DFT results

With SCAN, we obtain for Ge$_{2}$Ga$_{2}$Se$_{5}$ (space group P$\bar{3}$m1, no. 164) a density of states within about 0.2 eV of the Fermi energy of 0.144 states/eV per atom.

Calculations on a 2D sheet of SnTiZrSe$_{6}$ (biaxial strain ε$_{∥}$ = +2.4%) with DFT (PBEsol) yield an ionisation energy of 5.79 eV.

With DFT (PBEsol), we obtain for Mo$_{6}$WC$_{7}$ (space group P$\bar{6}$m2, no. 187) (+1.6% (11$\bar{2}$0) biaxial strain, out-of-plane dimension fixed) a density of states within about 0.4 eV of the Fermi energy of 0.220 states/eV per atom, an E$_{strained}$ − E$_{unstrained}$ of 14.75 meV/atom and an average in-plane stress (σ$_{xx}$ + σ$_{yy}$)/2 (tensile > 0) of 14.26 GPa.

With DFT (PBEsol), we obtain for WIn$_{6}$O$_{12}$ (space group R$\bar{3}$, no. 148) a length of lattice vector a of 9.524 Å, a unit-cell edge length c of 8.953 Å, a calculated density of 7.542 g/cm3 and an avg. NN distance r$_{NN}$ of 2.022 Å. Measurements on it find a = 9.494, c = 8.952 Å.

Calculations on cubic PbCsCl$_{3}$ (ε$_{biax}$ = -0.8% in the (001) plane) with DFT (PBE) yield a calculated E$_{g}$^dir of 2.100 eV.

Calculations on wurtzite ZnSe (space group P63mc) with DFT (PBE) yield an average volume per atom of 23.5 A^3/atom. When ZnSe (P63mc) is measured, the volume is 22.39 Å³/atom (diffraction).

With DFT (PBEsol), we obtain for Pb$_{4}$SnCGe$_{4}$ (space group R3m, no. 160) a formation enthalpy of 0.56 eV per atom.

Calculations on SnMg$_{2}$SiN$_{4}$ (space group I$\bar{4}$, no. 82) with DFT (PBE) yield an electron effective mass of 0.25 m_0.

With PET-OMat-S (machine-learned potential), we obtain for V$_{7}$WN$_{8}$ (space group P$\bar{3}$m1, no. 164) a G$_{Hill}$ of 238.1 GPa, a Hill-averaged Young's modulus of 574.4 GPa, a ν$_{VRH}$ of 0.206, a polycrystalline P-wave velocity of 9.218 km s⁻¹, a transverse elastic wave velocity in the polycrystal of 5.610 km s⁻¹ and a Debye temperature Θ$_{D}$ from the average sound velocity of 888.7 K.

Calculations on HfZrTi2O8 (space group P-4m2) (-1.6% biaxial strain in the (110) plane) with PET-OMAD-S (machine-learned potential) yield an average volume per atom of 12.5 A^3/atom.

With DFT (PBEsol), we obtain for Hf2TiO6 (space group P-3m1) an electron effective mass of 1.82 m_0.

With PBE+D3(BJ), we obtain for VS$_{2}$ (space group P$\bar{3}$m1, no. 164) (remark: without LO-TO splitting) an ω$_{max}$(Γ) of 451 cm⁻¹. Experimentally, it has a highest zone-centre phonon of 390 cm⁻¹ (powder, 5 K, far-infrared absorption in a CsI pellet).